First-principles data

DFT-HSE06 run on epsilon-FeSi, +2.4% uniaxial strain along [001], other dimensions held (remark: doubtful: the step to a band edge, which was taken from another method's bands, may not hold here) finished: computed smallest direct gap = 1.429 eV [measured: unstrained FeSi (cubic FeSi (B20), P213): smallest direct gap = 0.07 eV (single crystal, 7 K, spectroscopic ellipsometry)]
DFT-PBEsol run on PbSnGeTe4, nanosheet (remark: doubtful: the average over energy may be far from the value at the Fermi level itself, and can even change the other way) finished: density of states within about 0.2 eV of the Fermi level = 0.514 states/eV per atom
DFT-PBEsol run on Pb2HfSnO6 (lead hafnium tin oxide) (I4mm), at 6 GPa finished: lattice constant a = 5.730 Å, lattice constant c = 8.166 Å, density = 10.00 g/cm³, mean distance to the nearest neighbour = 2.118 Å, shortest distance from O to its first shell of neighbours = 1.982 Å, longest distance from O to its first shell of neighbours = 2.116 Å
DFT-PBEsol run on ordered NbAs0.5P0.5 (Imm2), +1% biaxial strain in the (100) plane finished: density of states within about 0.2 eV of the Fermi level = 0.182 states/eV per atom, energy relative to the unstrained cell = 2.829 meV/atom, mean in-plane stress, positive in tension = 2.991 GPa